Simulation summary

Crystal & Symmetry & Case & Functional & Remark & Result & experiment \\
\hline
(11-20)-oriented Ga2PAs surface & #156 & 3.9 Å thick film & HSE06@PBE & - & electron affinity (EA) 3.5 eV & - \\
(010)-oriented Sr3P4 surface & #43 & 4.3 Å thick film & HSE06 & - & electron affinity (EA) 1.6 eV & - \\
(001)-oriented rutile molybdenum dioxide surface & #136 & 6.7 Å thick film & WC & - & vacuum work function 3.8 eV & MoO2 (monoclinic distorted rutile, P21/c): work function 5.15 eV (VLEED) \\
Sc2BiSbSe4Te2 & #1 & phosphorus replacing tellurium (P_Te) (next to 2 Bi and 1 Sb), substitution level 1/6 & PBE+D3(BJ) & - & cell length a 3.969 Å; unit-cell parameter b 6.875 Å; lattice parameter c 9.832 Å; average bond length at the dopant site (3 nearest neighbors) 2.644 Å; change in cell volume per atom -2.225 % & - \\
SiGe & #119 & - & PBE & - & calculated widest DOS gap near the Fermi level EF 0.490 eV; calculated highest occupied to lowest unoccupied eigenvalue gap 0.490 eV & Si0.5Ge0.5 (alloy, amorphous): optical gap 1.43 eV (film, hydrogenated a-Si,Ge:H, about 50 at.% Ge, magnetron sputtered, Tauc plot) \\
(100)-oriented Ga2Al3Sb5 surface & #44 & 8.7 Å thick film & r2SCAN & - & surface energy 0.6 J m-2 & - \\
trigonal Ge$_2$Sc$_2$Te$_5$ & P$\bar{3}$m1, No. 164 & mercury on the scandium site, 1 in 8 & rev-vdW-DF2 & - & energy of substitution 3.0 eV & - \\
TaMoSe4 & #187 & vanadium replacing molybdenum, -0.75% (0001) epitaxial strain, dopant fraction 1/4 & PBE+D3(BJ) & - & cell length a 3.328 Å; lattice parameter c 12.64 Å; average bond length at the dopant site (6 nearest neighbors) 2.490 Å; change in cell volume per atom -0.555 % & - \\
Ga2AlP2Sb & #44 & iron replacing gallium (Fe_Ga) (next to 2 P and 2 Sb), in-plane biaxial strain of -2.25%, (001)-oriented ({001} in the tetragonal setting), 1 of 10 sites doped & r2SCAN & doubtful: it includes the strain energy of another functional's geometry & energy of substitution 1.3 eV & - \\
hcp Sc & P63/mmc & (0001) surface, 5.1 Å film & PBEsol & - & average DOS within approximately ±0.2 eV of the Fermi level 2.945 states/eV per atom & - \\
Sc2YAlSi4O14 & #5 & - & MS2 & - & average volume per atom 11 Å^3/atom & - \\
LiNi2Sn & Fm-3m & - & PET-OMat-S (machine-learned potential) & - & E_f -0.3 eV per atom & - \\
Hf2TiSiO8 & #6 & - & PBEsol & - & average volume per atom 11 Å^3/atom & - \\
LaAu & Cmcm & neutral La vacancy, under -0.5% of biaxial strain in the (001) plane, 24-atom cell, La-rich & r2SCAN & - & ΔEf 2.6 eV & - \\
CoCu & #59 & - & PBEsol & - & net spin moment 0.8 μB per atom & - \\
1T-hafnium disulfide & - & sheet, number of layers: 2 & PBE+D3(BJ) & - & VBM depth below vacuum 6.3 eV & - \\